First-principles data

r²SCAN predicts that Ba3N10 (space group C2/m) has a volume of 17.8 Å^3/atom.
r2SCAN+U gives La2NiMnO6 (space group C2) a density of 6.95 g/cc and an energy above the convex hull of competing phases of 31 meV per atom.
r2SCAN+U predicts that Al3CrO6 (space group No. 146) has a density of 4.31 g/cc and an energy above the convex hull of competing phases of 16 meV per atom.
r²SCAN gives FeIr (space group No. 129) an E_f of -0.06 eV per atom.
r2SCAN+U gives Mg4NiO5 (space group No. 87) an E_f of -2.69 eV per atom.
r²SCAN predicts that In2WO6 (space group No. 15) (NSP calculation) has an E_f of -2.04 eV per atom.
r²SCAN gives ZnCoFe2V2O10 (space group Pmn21) a net spin moment of 0.00 μB per atom.
r²SCAN gives Ca3Rh4Sn13 (space group Pm-3n) a density of 7.44 g/cc, an energy above the convex hull of competing phases of -1 meV per atom, an energy of cohesion of 4.01 eV per atom and an electronic DOS g(E_F) of 0.48 per eV per atom.
r2SCAN+rVV10 gives Y2RuO6 (space group C2/c) a volume of 12.5 Å^3/atom.
r2SCAN+rVV10 gives YNiTiS5 (space group Pbam) an E_f of -1.38 eV per atom.
r²SCAN gives MgV3O9 (space group No. 15) a volume of 15.9 Å^3/atom.
r²SCAN gives ZnGa6PbAs8 (space group No. 216) a volume of 23.7 Å^3/atom.
r²SCAN gives SrInO2(NO2) (space group No. 2) a volume of 13.8 Å^3/atom.
r²SCAN predicts that Ta3MoMn4 (space group No. 229) has a shear modulus of 125 GPa and a Young's modulus of elasticity of 324 GPa.
r²SCAN predicts that Ta2VO6 (space group No. 60) has a density of 8.17 g/cc, an energy above the convex hull of competing phases of 16 meV per atom and an energy of cohesion of 7.14 eV per atom.
r²SCAN gives PdVSe4 (space group No. 166) (remark: the magnetic order is undecided) a maximum local magnetic moment of 1.37 μB, a magnetisation μ_0M of 0.10 T, a magnitude of the spin polarization at the Fermi level of 38 % and an E(lowest non-FM order) − E(FM) of 0.0 meV per magnetic atom.
r²SCAN gives the (1 0 3) face of zinc silicate (Zn2SiO4) (space group No. 91) (remark: may be polar) a surface energy per unit area of 1.34 J/m².
r2SCAN+U predicts that KFe2OF5 (space group No. 123) has a volume of 13.5 Å^3/atom.
r²SCAN predicts that Ba6AuScHf2Ge2O18 (space group No. 139) has a volume of 13.3 Å^3/atom.
r²SCAN gives VCu2Zn (space group Pmma) a maximum local magnetic moment of 0.54 μB, a magnetisation μ_0M of 0.00 T and a magnitude of the spin polarization at the Fermi level of 0.00 %.
r2SCAN+rVV10 predicts that AsTeCl (space group No. 186) has a shear modulus of 17 GPa and a Young's modulus of elasticity of 43 GPa.
r²SCAN gives the (0 1 0) TaOs8C surface (space group No. 63) an electron work function of 4.99 eV.
r²SCAN predicts that the (100) surface of TeO3 (space group Fddd) has a surface energy per unit area of 0.61 J/m².
r2SCAN+rVV10 predicts that MgMnTe2 (space group No. 156) has a shear modulus of 9 GPa and a Young's modulus of elasticity of 24 GPa.
GGA-PBEsol predicts that NbMnC (space group No. 129) has an E_f of -0.35 eV per atom.
r2SCAN+U gives Rb3Cu2O5 (space group No. 63) a shear modulus of 10 GPa and a Young's modulus of elasticity of 27 GPa.
r²SCAN gives the (001) surface of Mn4Cu2AlGe (space group I4mm) a surface energy per unit area of 1.36 J/m².
r2SCAN+U predicts that FeO (space group C2/c) has a maximum local magnetic moment of 3.39 μB, a magnetisation μ_0M of 0.00 T and an E(lowest non-FM order) − E(FM) of -52 meV per magnetic atom. Measurements on FeO (Fm-3m) find an ordered moment of 4.03 μB (for Fe, for the composition Fe₀.₉₉O, at 8 K, by neutron diffraction, on a powder).
r²SCAN predicts that AlHfVO6 (space group No. 11) has an E_f of -3.09 eV per atom.
HSE06+D3 gives MgNiFeSnSe4 (space group No. 186) a net spin moment of 0.25 μB per atom.
r2SCAN+rVV10 gives LiGeTe2 (space group No. 10) a net spin moment of 0.00 μB per atom.
r²SCAN predicts that zinc thioaluminate (ZnAl2S4) (space group No. 4) has an E_f of -1.08 eV per atom.